Sr2Ti3O8 (C2/m) / HSE06 hybrid DFT / calculated minimum direct band gap 4.66 eV
B2 HfRu (Pm-3m) / r2SCAN meta-GGA / E_form -0.86 eV per atom [experimental value: formation enthalpy -184 kJ/mol (by calorimetry)]
BaPt4As6 (C2/c) / r2SCAN meta-GGA / mass per unit volume 10.25 g/cm^3 / ΔE vs. competing phases -47 meV atom⁻¹ / E_coh per atom 4.59 eV per atom
delafossite CuInO2 (R-3m) / HSE06 with spin-orbit coupling where it matters, over all directions / average electron effective mass 0.47 mₑ
Mg2Ti3O8 (P63mc) / r²SCAN+U with the gap of HSE06 / short-wavelength limit of anomalous group-velocity dispersion in a waveguide 670 nm
SrNi4O8 (R-3m) / r²SCAN+U / V/N 12.8 Å3/atom
HfCoGe (201) surface (Pnma) / r2SCAN meta-GGA / γ_surf 2.16 J m-2
NaInGe2O6 (C2/c) / DD-r²SCANH with spin-orbit coupling / calculated energy gap 6.04 eV
HfTa3Si2 (Fmm2) / r2SCAN meta-GGA / photon-energy span of the hyperbolic band 0.00 eV / CIE 1976 a,b chroma 1 / L* 76 / a* (redness/greenness) 1 / colour coordinate b* 1 / minimum ħω_p over polarizations 2.91 eV
BiScO4 (P2/c) / a photodiode's simulation (drift-diffusion, with HSE06's gap and AMSET on r²SCAN's bands) / photodetector bandwidth 5.45 GHz / efficiency-bandwidth product 5.45 GHz / photocurrent density at saturation 430.0 A/cm² / quantum efficiency at a wavelength of 248 nm 100 %
Mn2CoAl2B2 (Cmmm) / r2SCAN meta-GGA / mass per unit volume 5.72 g/cm^3 / ΔE vs. competing phases 19 meV atom⁻¹ / E_coh per atom 4.83 eV per atom / total DOS at the Fermi energy 0.37 per eV per atom
hexagonal Bi2Ge2Te5, gap: HSE06, wavelength: 193, thickness: 500 / an independent-particle absorption spectrum (r²SCAN+D4, shifted to HSE06's gap) / calculated offset of the absorption edge above Eg 0.09 eV / 193 nm refractive index 1.07 / birefringence at 193 nm 0.359
Ag2ZnSnS4 (I-4), temperature: 300, grain: 20 / Boltzmann equation in PET-MAD, on a structure that the potential relaxed and DFT didn't / direction-averaged κL for 20 nm grains at 300 K from the phonon BTE with an MLIP 0.478 W/m·K
Al8As7P (F-43m) / r²SCAN+rVV10 / mass per unit volume 3.57 g/cm^3 / ΔE vs. competing phases 3 meV atom⁻¹ / E_coh per atom 4.05 eV per atom
Ag2BeSiTe4 (I-4) / r2SCAN meta-GGA / net magnetization 0.00 Bohr magnetons per atom
Ca2FeCrO5 (001) surface (Pnma) / r²SCAN+U / γ_surf 1.44 J m-2